Ba2TlTaO6 in Fm-3m by r²SCAN → minimum optical phonon frequency ω_min at the Γ point (imaginary modes negative) -86.16 cm-1
Ta2NbHfN4 in Pmm2 by HSEsol → computed bandgap 0.00 eV
Ba in Im-3m, +3% biaxial strain in the (001) plane, other dimensions held by GGA-PBEsol → phonon-limited basal-plane resistivity at 300 K 31.72 μΩ cm, ρ_ph(300 K) along c 32.32 μΩ cm, e-ph coupling constant 0.252, electronic mean free path at T = 300 K 10.06 nm [experiment: unstrained Ba (bcc, Im-3m): resistivity 36 μΩ cm (273 K)]
PdSn2 in Fm-3m by GGA-PBEsol → C44 21.08 GPa, Hill-averaged Poisson ratio 0.387, polycrystalline longitudinal sound velocity 3.806 km s⁻¹, polycrystalline transverse sound velocity 1.633 km s⁻¹, θ_D from elastic constants 195.1 K [experiment: PdSn2 (tetragonal, I41/acd): Debye temperature 172.2 K (calorimetric, low-temperature heat capacity)]